First-principles data

crystal  symmetry  system  method  result  experimental value
orthorhombic AlGa2Hf2  Fdd2, #43  -  v2-sregTM  density of states within about 0.4 eV of the Fermi level 0.487 states/eV per atom  -
tetragonal Al2VTi  P4/mmm, #123  neutral Al vacancy, 36-atom host supercell  DFT (r2SCAN)  density of states within about 0.4 eV of the Fermi level 0.751 states/eV per atom  -
orthorhombic PdSr3Ca  Fmm2, #42  -  OFR2  density of states within about 0.4 eV of the Fermi level 0.733 states/eV per atom  -
orthorhombic Al3GaCo4  Pmmm, #47  neutral Co vacancy (next to 4 Al and 4 Ga), 32-atom host supercell  DFT-LDA  density of states within about 0.4 eV of the Fermi level 0.473 states/eV per atom  -
Fe3Al  Fm-3m  Ta substituting for Fe (next to 8 Fe), 1 in 24  DFT (PBEsol)  density of states within about 0.4 eV of the Fermi level 1.052 states/eV per atom; spin polarisation near the Fermi level -12.10 %; net spin moment of the cell 39.31 μB; largest spin moment on one atom 2.385 μB  -
orthorhombic GaAg14Ge  Amm2, #38  neutral Ag vacancy (site 7 of 7), 32-atom host supercell  DFT (PBEsol)  density of states within about 0.4 eV of the Fermi level 0.298 states/eV per atom  -
rhombohedral InTi2S  R-3m, #166  -  DFT (r2SCAN)  density of states within about 0.4 eV of the Fermi level 0.801 states/eV per atom  -
rhombohedral V2MgO4  R3m, #160  -  mBEEF  density of states within about 0.4 eV of the Fermi level 0.351 states/eV per atom; spin polarisation near the Fermi level 100 %; largest spin moment on one atom 2.000 μB  V2MgO4 (tetragonally distorted spinel, I-4m2): ordered moment = 0.47 μB (for V, neutron diffraction)
Mg2Sc3Hf  P4/mmm  -  DFT (PBEsol)  density of states within about 0.4 eV of the Fermi level 1.118 states/eV per atom; shear modulus (Hill average) 35.38 GPa; Young's modulus (Hill average) 88.19 GPa; elastic constant C11 112.7 GPa; elastic constant C12 18.56 GPa; elastic constant C13 45.99 GPa  -
cubic CoLa4Mg  F-43m, #216  Fe replacing Co, 1 out of 4  DFT (PBEsol)  density of states within about 0.4 eV of the Fermi level 1.134 states/eV per atom  -
monoclinic Pt7CaBa2B2  C2/m, #12  neutral Pt vacancy (12-fold site), 36-atom host supercell  HSE12s  density of states within about 0.4 eV of the Fermi level 0.207 states/eV per atom  -
NiAu3  C2/m  Zn substituting for Ni, 1 in 8  optB88-vdW  density of states within about 0.4 eV of the Fermi level 0.640 states/eV per atom  -